DFT-r2SCAN run on Li1 Sc1 Se4 Zn2 (I4̄2m) finished: atomic volume = 24 Å³ per atom
AM05 run on NiAs-type MgTe (P63/mmc), +1% biaxial strain in the (0001) plane finished: atomic volume = 26 Å³ per atom [experiment: unstrained MgTe (P63mc): volume 33.00 Å³/atom (diffraction)]
DFT-PBEsol run on Mn2CoIn (F-43m), -1% biaxial strain in the (111) plane (remark: not the ground state) finished: atomic volume = 14 Å³ per atom
MS-PBEl run on Fe2 La1 O6 Sr1 (Fm3̄m) finished: atomic volume = 12 Å³ per atom
DFT-r2SCAN run on Ag1 La1 Mg1 Y1 (P4mm) finished: atomic volume = 27 Å³ per atom
DFT-r2SCAN run on Al5 Pt1 Ru4 (P4/mmm) finished: atomic volume = 13 Å³ per atom
DFT-HSE06 run on Hf3Ti3Fe4Ni2 (I4/mmm) finished: atomic volume = 14 Å³ per atom
PET-OMAD-S (machine-learned potential) run on Zn1 Zr3 (P6₃/mmc) finished: atomic volume = 20 Å³ per atom